Simulation summary

half-Heusler GdPdBi; HSE06, corrected for spin-orbit coupling; ΔH_f: -1.09 eV atom⁻¹
Na2Ga2GeS6 (No. 43), r2SCAN-optimized structure; evGW0; calculated direct band gap: 4.78 eV; vs experimental value: band gap = 3.1 eV
rock-salt HfC (Fm-3m); vdW-DF3-opt2; incompressibility: 250 GPa; vs experimental value: bulk modulus = 242 GPa (room-temperature experiment of Brown et al. 1966)
stibnite Sb2S3 (Pnma), on the r2SCAN+D4 structure; DFT (r2SCAN) (remark: of the electrons alone, at long wavelengths); refr. index: 3.30; birefringence Δn: 0.918; vs experimental value: refractive index = 3.308 (at 1550 nm, crystalline state, ellipsometry), size of the birefringence = 0.22 (stibnite, single crystal, at 656 nm, difference of two measured principal indices)
Hg3AsS4Cl (No. 186); hybrid DFT (HSE06); unit-cell parameter a: 7.504 Å; cell length c: 9.568 Å; vs experimental value: a = 7.45, c = 9.022 Å (single crystal, 293 K, single-crystal X-ray diffraction)
hcp Tc (No. 194); SCAN; unit-cell parameter a: 2.727 Å; cell length c: 4.373 Å; vs experimental value: a = 2.74, c = 4.39 Å (hexagonal)
Rb3Ti3O(PO4)3(P2O7) (No. 29); PBE+D3; atomic volume: 14.0 Å3/atom
FeGa3 (P42/mnm), on the r2SCAN structure; G0W0@HSE06; calculated band gap: 0.76 eV
2H-SnS2 (No. 164), r2SCAN+rVV10 optimized structure; hybrid DFT (HSE06) (remark: on the structure from r²SCAN+rVV10, of the electrons alone, at long wavelengths); refr. index: 2.54; birefringence Δn: 0.491; vs experimental value: refractive index = 2.16 (at 589 nm, least principal value), size of the birefringence = 0.69 (CdI2 type, single crystal, at 690 nm)
Cu2SnS3 (No. 9); B3LYP; ΔH_f: -0.45 eV atom⁻¹; vs experimental value: formation enthalpy = -264 kJ/mol (from its formation enthalpy from sulphides)
Co2MnSn (No. 225); vdW-DF-cx; total magnetic moment per atom: 1.26 μB/atom; vs experimental value: saturation moment per atom = 1.27 μB (saturation magnetisation)
Nd10OSe14 (No. 142); SCAN; ΔH_f: -2.25 eV atom⁻¹
CaSiN2 (No. 61); optB86b-vdW; unit-cell parameter a: 5.112 Å; cell parameter along the b axis: 10.180 Å; cell length c: 14.860 Å; vs experimental value: a = 5.123, b = 10.207, c = 14.823 Å (150 K, X-ray diffraction, on the paper's own axes)
Ga2Sn2S5 (No. 33); MS2; atomic volume: 23.9 Å3/atom; vs experimental value: volume = 23.33 Å³/atom (diffraction)
chalcopyrite CuGaSe2; HSE06+D3; calculated direct band gap: 1.55 eV; vs experimental value: band gap = 1.63 eV
Sm2Mn3Sb4S12 (No. 12); r2SCANh (remark: in its own antiferromagnetic order; 4f moments left out); total magnetic moment per atom: 0.00 μB/atom